DFT (PBEsol) gives Ti2HfCN2 (I4mm) (+2.4% biaxial strain in (001), no Poisson relaxation) an electronic DOS in a window of about ±0.2 eV centered on the Fermi energy of 0.355 states/eV per atom, a strain energy per atom of 24.91 meV atom⁻¹ and a mean biaxial stress (tension positive) of 15.35 GPa.
PET-OMAD-S (machine-learned potential) predicts that cubic perovskite PbHfO3 (pressurized to 3 GPa) has a volume per atom of 13.6 Å³ per atom. As measured, PbHfO3 (Pbam) at ambient pressure has a volume of 13.97 Å³/atom (diffraction).
DFT (PBE) predicts that ordered Ge0.5Si0.5O2 (Cmmm) ((001) biaxial strain, ε = +3%) has a calculated band gap Eg of 2.79 eV.
rVV10 predicts that ordered W0.5Mo0.5Te2 (Pmmn) has a lattice parameter a of 3.599 Å, a b lattice parameter of 14.23 Å, a c lattice constant of 6.235 Å, a density of 8.216 g/cc, a mean nearest-neighbour distance of 2.766 Å and a shortest Mo–X distance (X in the first shell) of 2.765 Å.
PBE+D3(BJ) predicts that Sn3ZnO4 (Pmm2) (-0.75% biaxial strain in the (001) plane) (remark: doubtful) has a calculated band gap Eg of 0.45 eV.
LAK gives rutile NbO2 (P4_2/mnm) an electronic DOS in a window of about ±0.2 eV centered on the Fermi energy of 0.444 states/eV per atom.
PET-OMat-S (machine-learned potential) predicts that Ta3Nb2C5 (C2/m) (+2.4% biaxial strain in the (010) plane) has a volume per atom of 11.7 Å³ per atom.
PET-OMAD-S (machine-learned potential) predicts that NbSiC2 (P3m1) has a B0 of 197 GPa.
SevenNet-l3i5+D3(BJ) (machine-learned potential) predicts that La4ZrSi2O12 (R-3) ((0001) biaxial strain, ε = -1.6%) has a strain energy per atom of 5.780 meV atom⁻¹ and a mean biaxial stress (tension positive) of -4.939 GPa.
DFT (PBE) predicts that Zn3ScGaO6 (R3m) has a formation energy per atom of -1.90 eV per atom.
PBE+U predicts that Ba2WVO6 (Fm-3m) has a maximum spin magnetic moment on a single atom of 2.540 μ_B.
r2SCAN+D3(BJ) predicts that Mo2SSe2Te (P3m1) (P3m1 site ordering, fraction of unlike pairs = 4%) has a relative energy taking the P3m1 atomic ordering with 31% unlike-species pairs as zero of -2.426 meV atom⁻¹.
MACE-MPA-0 (machine-learned potential) gives CuPtS2 (P-3m1) a C11 of 76.81 GPa, a C12 of 109.6 GPa, a C13 of 79.66 GPa, a C33 of 123.9 GPa and a C44 of -14.38 GPa.
PW91 predicts that MnCo2NiAl4 (Cmmm) has a calculated band gap Eg of 0.00 eV.
PBE0@PBE gives Sn2GeSiO8 (C2) (-1.5% biaxial strain in the (001) plane) a calculated smallest direct gap of 5.193 eV.
DFT (r2SCAN) predicts that HfGeO4 (Cmmm) (same cell size and shape as TiGeO4) (remark: without LO-TO splitting) has an ω_max(Γ) of 950 cm⁻¹.